Compound  Space group  System  Method  Calculated energy gap [eV]  experiment
ZrPdS4  P2/m  -  GW (G0W0@PBE)  0.70  -
tetragonal perovskite barium metatitanate  -  -  r2SCAN  2.20  band gap 3.05 eV (approximate value)
wurtzite CdS  P63mc  -  TPSS  1.41  band gap 2.5 eV (wurtzite, bulk)
B2 lithium auride  -  -  PBEsol  0.00  -
Bi2Se2Te  -  2D sheet, +1.6% in-plane biaxial strain  HSE06@PBE  1.58  -
monoclinic Pt5AgCu3Al3  No. 10  biaxial ε_∥ = -1%, (100) plane  RPBE  0.00  -
stishovite (silicon(IV) oxide)  -  -  GW (G0W0@LDA)  8.01  optical gap 8.75 eV (single crystal, 290 K, optical absorption threshold)
ZrCl4  P2/c  -2.4% biaxial strain in the (001) plane  HSE06@PBE  5.13  -
rhombohedral ScBiFe2O6  No. 146  in the ferromagnetic phase  PBE  0.23  -
Mg2SnGeO4  Cm  -1% uniaxial strain along [100]  rev-vdW-DF2  1.75  -
stannous iodide  -  2D sheet, at the lattice parameters of PbI2  LDA  1.87  -
WGeSi  I4mm  -3% biaxial strain in the (001) plane  PBEsol  0.00  -